Simulation summary

At the DFT (PBEsol) level, B$_3$N$_2$P [P3m1] shows a lattice constant a of 2.763 Å and a unit-cell edge length c of 6.936 Å.
According to EAM (force field), L10 FeNi (110) (5.2-Å-thick slab) has a surface energy per unit area of 1.7 J/m^2.
At the PBE+D3 level, the (001) surface of GeSiO4 [P-421m] (16.7 Å film) shows a conduction band minimum below the vacuum level of 5.4 eV.
At the HSE06@PBE level, the (010) surface of GaAl2N3 [Imm2] (9.4 Å film) shows a computed electronic band gap of 3.5 eV. Experimentally, GaAl2N3 (alloy, P63mc) has a band gap of 4.87 eV (film, optical transmittance and reflectance).
At the DFT (PBEsol) level, a two-dimensional structure of HfNPPb [R3m] (1-layer) shows a DOS near E$_F$ (about ±0.2 eV) of 0.356 states/eV per atom.
At the DFT (PBEsol) level, Pb$_2$Pd (101) [I4/mcm] (4.4-Å-thick slab) shows a work function φ of 4.1 eV.
At the DFT-LDA level, COZr$_2$ (10$\bar{1}$0) [R$\bar{3}$m] (5.7-Å-thick slab) shows a DOS near E$_F$ (about ±0.2 eV) of 0.602 states/eV per atom.
According to DFT (PBE), the (100) surface of indium bismuthide (InBi) [P4/nmm] (12.2-Å-thick slab) (remark: doubtful: it includes the strain energy of another functional's geometry) has a surface energy per unit area of 0.4 J/m^2.
According to r2SCAN meta-GGA, β-silicon nitride (0001) (5.8-Å-thick slab) has a computed electronic band gap of 2.8 eV. Experiment gives bulk Si3N4 (amorphous) a band gap of 5.0 eV (298 K).
According to DFT (PBE), AsIn$_3$PSb (100) [Imm2] (10.9-Å-thick slab) (remark: doubtful: it includes the strain energy of another functional's geometry) has a surface energy per unit area of 0.4 J/m^2.
At the rev-vdW-DF2 level, a two-dimensional structure of Nb$_2$PdS$_6$ [C2/m] (thickness of 2 layers) shows a DOS near E$_F$ (about ±0.2 eV) of 0.171 states/eV per atom.
At the PBE0+D3(BJ)-ATM level, a P atom occupying an O lattice site (P$_\text{O}$) (3-fold site) in LaO$_6$RuSc$_2$ [R3] (substitution level 1/24) shows a computed HOMO-LUMO gap of 2.270 eV, a cell spin magnetic moment of 5 μB and a highest spin moment of any atom of 0.745 μB.